Simulation summary

- delafossite AlCuO$_2$ in R$\bar{3}$m, No. 166, at 2 GPa: PBEsol (V − V$_0$)/V$_0$ -1.123 %
- fluorite-type CoSi$_2$: r2SCAN V/N 12.5 A^3/atom [observed: volume 12.87 Å³/atom (diffraction)]
- Mg2HgSeTe2 in I-4m2: PET-OMAD-S (machine-learned potential) lowest optical phonon frequency at Γ (imaginary shown as negative) 22.54 cm^-1
- GeHfNi in F$\bar{4}$3m, No. 216: vdW-DF2 V/N 17.9 A^3/atom
- NS$_3$Sc$_4$ in Pm$\bar{3}$m, No. 221: rSCAN (remark: doubtful: it includes the strain energy of another functional's geometry) E$_f$ -1.93 eV/atom
- ordered Sr$_{0.75}$Ca$_{0.25}$F$_2$ in Pm$\bar{3}$m, No. 221: PBE0@PBE calculated energy gap 9.87 eV
- D022 Al$_3$V, +2% biaxial strain in the (001) plane: LAK mean Fermi speed 2.248 10⁵ m/s
- defect chalcopyrite Ga$_2$Te$_4$Zn, on the lattice of CdGa2Te4: HSE06@PBE calculated lowest direct band-gap energy E$_{dir}$ 1.702 eV [observed: unstrained Ga2Te4Zn (defect chalcopyrite, I-4): band gap 1.35 eV (298 K)]